Formula  Space group  System  measured  Theory  Remark  Result
VSn2S6 (vanadium tin sulfide)  -  2D form, biaxial in-plane strain ε = +1%  -  GGA-PBEsol  doubtful  mean distance to the nearest neighbour 2.440 Å; height between the outermost atoms 3.015 Å; shortest distance from S to its first shell of neighbours 2.333 Å; longest distance from S to its first shell of neighbours 2.624 Å
MnVO4 (manganese vanadium oxide)  Cmmm, orthorhombic  -  -  PET-OMat-S (machine-learned potential)  -  lowest optical phonon at the zone centre (negative if imaginary) 106.3 cm⁻¹
Sn2Pd3Ge  R-3m  -  -  SevenNet-0 (machine-learned potential)  -  energy of formation -0.4 eV per atom
diamond (carbon)  -  -  highest zone-centre phonon 1332 cm⁻¹ (diamond, single crystal, T2g, Raman)  GGA-PBEsol  without LO-TO splitting  top optical phonon 1306 cm⁻¹
ordered InP0.5Sb0.5  P4/mmm, tetragonal  -  -  GGA-PBEsol  -  volume 24 Å³ per atom
cubic perovskite KNiF3  Pm-3m  -1.2% uniaxial strain along [110]  -  mBJ  doubtful  mean electron mass 3.02 electron masses
SrZnF4  P4/mmm  -  -  LDA  -  mean electron mass 0.47 electron masses
ordered PbSe0.5Te0.5  R3m, rhombohedral  -  -  GGA-PBEsol  without LO-TO splitting  top optical phonon 152 cm⁻¹
ZrTiGe2  Pmma  -  -  r2SCAN+rVV10  -  density of states within about 0.4 eV of the Fermi level 0.464 states/eV per atom
Sr2HfRuO6 (strontium hafnium ruthenium oxide)  I4/m, tetragonal  -  -  SevenNet-0 (machine-learned potential)  -  volume 13 Å³ per atom
CrNb3S6 (chromium niobium sulfide)  P6_322, hexagonal  ferromagnetic order  -  GGA-PBE  -  density of states within about 0.4 eV of the Fermi level 0.216 states/eV per atom; spin polarisation near the Fermi level 69.33 %; largest spin moment on one atom 3.006 μB
ordered GaSb0.25P0.75  P-43m, cubic  -  -  revPBE+D3  -  energy of formation -0.3 eV per atom
nitratine (NaNO3)  R-3c  -  -  PBEsol+D3(BJ)  -  theoretical band gap 3.0 eV
PbSiF6  R-3  -1% biaxial strain in the (10-10) plane  -  HSE06@PBE  -  theoretical band gap 7.2 eV
Pb3SnRu2O9  P4/mmm  -  -  GGA-PBEsol  -  density of states within about 0.4 eV of the Fermi level 0.370 states/eV per atom; spin polarisation near the Fermi level -17.30 %
ZnHgSeTe  R3m, rhombohedral  [11-20] axis strained uniaxially by +2%  -  GGA-PBEsol  doubtful: it includes the strain energy of another functional's geometry  energy relative to the unstrained cell 5.293 meV/atom
TaVS5 (tantalum vanadium sulfide)  Pm, monoclinic  P = 3 GPa  -  GGA-PBEsol  -  lattice constant a 4.551 Å; lattice constant b 3.991 Å; lattice constant c 7.293 Å; density 4.924 g/cm³; mean distance to the nearest neighbour 2.278 Å; shortest distance from S to its first shell of neighbours 2.209 Å
Sc2TaNbO8 (scandium tantalum niobium oxide)  P2, monoclinic  [100] axis strained uniaxially by +2.4%  -  LDA  doubtful  hole mass (harmonic mean over directions) 1.991 m_e
Ga3P2As  P3m1, trigonal  (0001) plane strained biaxially by -1.6%  -  GFN1-xTB (tight binding)  -  energy relative to the unstrained cell 5.451 meV/atom; mean in-plane stress, positive in tension -2.445 GPa
GeBiSbS4  R3m  +1% biaxial strain in the (0001) plane  -  rev-vdW-DF2  -  volume 24 Å³ per atom
zinc silicon nitride  R3m, rhombohedral  -  -  GGA-PBEsol  without LO-TO splitting  top optical phonon 999 cm⁻¹
Ge2N2O  Cmc2_1, orthorhombic  -  -  GGA-PBEsol  -  energy of formation -0.7 eV per atom
Li2SrSiO4  P3121  +3.38% shear strain between [11-20] and [1-100]  -  HSE06@PBE  -  theoretical smallest direct gap 6.715 eV
GaInNAs  Pmm2, orthorhombic  (100) plane strained biaxially by -1%  -  GGA-PBEsol  -  volume 18 Å³ per atom
VAsH  Immm, orthorhombic  lattice parameters set to VAsF values  -  r²SCAN  -  density of states within about 0.4 eV of the Fermi level 0.319 states/eV per atom; spin polarisation near the Fermi level 4.82 %; largest spin moment on one atom 1.674 μB
NaCl-type gadolinium monosulfide  -  -  Debye temperature 325 K (NaCl structure, from elastic constants)  MACE-MPA-0 (machine-learned potential)  not the ground state  longitudinal speed of sound in a polycrystal 4.444 km/s; transverse speed of sound in a polycrystal 2.553 km/s; elastic Debye temperature 300.5 K
β1-ZnNi  -  (001) plane strained biaxially by +1%  -  GGA-PBE  -  density of states within about 0.2 eV of the Fermi level 0.314 states/eV per atom; mean Fermi velocity 7.139 10⁵ m/s; energy relative to the unstrained cell 0.588 meV/atom; mean in-plane stress, positive in tension 0.809 GPa
Al2NP  P-4m2, tetragonal  -  -  GGA-PBE  -  energy of formation -0.7 eV per atom
B27 titanium monosilicide  -  [010] axis strained uniaxially by -0.5%  TiSi (Pnma): a = 6.55, b = 3.64, c = 4.99 Å (published cell of synthetic TiSi, on the paper's own axes); unstrained TiSi (orthorhombic, Pnma): density 4.34 g/cm³ (printed as specific gravity)  GGA-PBEsol  -  lattice constant a 6.467 Å; lattice constant b 3.604 Å; lattice constant c 4.967 Å; density 4.358 g/cm³; mean distance to the nearest neighbour 2.465 Å; shortest distance from Si to its first shell of neighbours 2.386 Å
AgLiB2Si2  P-3m1, trigonal  -  -  PET-OMat-S (machine-learned potential)  without LO-TO splitting  top optical phonon 775 cm⁻¹
protactinium(V) oxybromide  C2/m, monoclinic  shear strain of +1.2% between the [100] and [010] directions  -  rVV10  -  lowest optical phonon at the zone centre (negative if imaginary) 27.34 cm⁻¹
ZrHfSi2O8  I-4m2, tetragonal  (001) plane strained biaxially by -1.5%  -  LDA  -  strain normal to the (001) plane 1.019 %